Simulation summary

Crystal & Symmetry & System & Functional & Remark & Result & experimental value \\
\hline
Al$_{7}$VNb$_{15}$SiC$_{8}$ & P3m1, #156 & - & r²SCAN & - & net magnetization 0.00 μB per atom & - \\
ScSr$_{2}$AsO$_{6}$(1 0 0) surface & Fm$\bar{3}$m, #225 & - & r²SCAN & - & specific surface energy 1.23 J/m² & - \\
PbSc2S4 & Fd-3m & - & HSE06 & - & computed electronic band gap 1.91 eV & - \\
RuLiO$_{2}$(1 0 0) surface & C2/m, #12 & - & r²SCAN & perhaps lowered by a distortion & specific surface energy 0.99 J/m² & - \\
Cu2HgIn2S5 & Cm & interstitial H & a hydrogen-like model (on r²SCAN's band mass) & a hydrogen-like estimate & defect donor level below the conduction band edge 0.01 eV; trap depth of the deepest defect level, relative to the nearest band edge 0.01 eV & - \\
TaNbO4 & P21 & - & r²SCAN & - & shear elastic modulus 102 GPa; modulus of elasticity 267 GPa & - \\
zinc germanium nitride (ZnGeN$_{2}$) & P3m1, #156 & - & HSE06 & - & computed electronic band gap 2.66 eV & ZnGeN2 (Pna21): band gap 3.4 eV (vapor-liquid-solid grown, photoluminescence) \\
Al$_{3}$BeCuNa$_{2}$Si$_{2}$ & Imm2, #44 & - & r²SCAN & - & net magnetization 0.00 μB per atom & - \\
V$_{2}$Cr$_{2}$AlLiO$_{8}$ & Imm2, #44 & - & r²SCAN+U & - & computed smallest valence-to-conduction band separation at the same k-point 1.36 eV & - \\
GeTe & P63mc & - & optB86b-vdW & - & net magnetization 0.00 μB per atom & - \\
Ir$_{16}$CuSr$_{7}$O$_{48}$ & C2, #5 & - & r²SCAN & - & computed electronic band gap 0.00 eV & - \\
nickel orthovanadate (Ni$_{3}$V$_{2}$O$_{8}$) & Cmce, #64 & - & r²SCAN+U & - & volume per atom 10.7 Å³/atom & volume 10.65 Å³/atom (diffraction) \\